Calculated properties

With r²SCAN+rVV10, we obtain for tetragonal Ca$_2$Bi (space group I4/mmm, No. 139) a mean atomic volume of 33 Å3/atom. Measurements on it find a volume of 30.71 Å³/atom (diffraction).
Calculations on CaBe2AsP (space group Pnma) with DFT-r2SCAN yield a total magnetic moment per atom of 0.0 Bohr magnetons per atom.
With DFT-HSE06, we obtain for monoclinic TlAuI$_2$ (space group C2/m, No. 12) a calculated E$_g$^dir of 3.57 eV and a ρ$_{calc}$ of 5.66 g cm⁻³.
Calculations on tetragonal Mn$_2$Fe$_5$Al (space group P4/mmm, No. 123) with DFT-r2SCAN yield a maximum local magnetic moment of 3.25 μB, a magnetization of 2.29 T, a magnitude of the spin polarization at the Fermi level of 49 % and an energy gain of the FM state over the most stable alternative spin configuration of 21 meV per magnetic atom.